Within rVV10, a (111)-oriented slab of Cr (around 11 angstroms thick, outermost chromium swapped out for manganese) is found to have a vacuum work function of 4.62 eV.
Within PBEsol, a (100) film of RuB2 (about 7 Å thick, with Ir for the outermost Ru) is found to have a vacuum work function of 5.30 eV.
The (0001) surface of LuAl3 (P63/mmc) (4.6 Å film) was studied in LDA, where its vacuum work function equals 3.76 eV.
The (100) surface of molybdenum phosphide (MoP₂) (No. 12) (film thickness 14.9 Å) was studied in LDA, where its vacuum work function equals 4.73 eV.
rock-salt YN(110) (film thickness 5.1 Å) was studied in r2SCAN, where its vacuum work function equals 2.74 eV.
Within PBE, a (112̄0)-oriented slab of intermetallic HfAl (thickness ≈ 8 Å) is found to have a vacuum work function of 3.20 eV.
An atomically thin sheet of PbSnGeTe₄ (No. 160) (1 monolayer) was studied in LDA (remark: doubtful), where its vacuum work function equals 5.42 eV.
In experiments on Cd (P63/mmc), the work function is 4.1 eV (value at 0 K). The (0001) surface of hcp Cd (P63/mmc) (10.6 Å film) was studied in LDA (remark: doubtful: the k-mesh, or the interpolation on it, may be too coarse), where its vacuum work function equals 4.03 eV.
AuCu I(110) (film thickness 4.0 Å) was studied in WC, where its vacuum work function equals 5.15 eV.
The (110) surface of niobium phosphide (NbP) (No. 109) (film thickness 4.7 Å) was studied in PBEsol, where its vacuum work function equals 4.70 eV.
Within PBE, WSiGe(010) (No. 65) (film thickness 4.0 Å) is found to have a vacuum work function of 4.50 eV.
As measured, WTe2 (Pmn21) has a work function of 4.9 eV ((001) face, laser ARPES). An atomically thin sheet of orthorhombic WTe₂ (1 monolayer) was studied in PBE, where its vacuum work function equals 3.63 eV.
An atomically thin sheet of tin copper oxide (SnCuO₂) (No. 8) (2-layer slab) was studied in PBE+rVV10L, where its vacuum work function equals 4.41 eV.
AlBAs₂(112̄0) (No. 160) (film thickness 5.6 Å) was studied in HSE06 (remark: doubtful: the step to a band edge, which was taken from another method's bands, may not hold here), where its vacuum work function equals 5.31 eV.
Experimentally, the (110) surface of Nb (Im-3m) has a work function of 4.33 eV ((110) face, photoelectric). Within AM05, Nb(110) (film thickness 11.7 Å) is found to have a vacuum work function of 4.50 eV.
A (100)-oriented slab of intermetallic TaW (around 8 angstroms thick, outermost tantalum swapped out for titanium) was studied in LDA, where its vacuum work function equals 3.19 eV.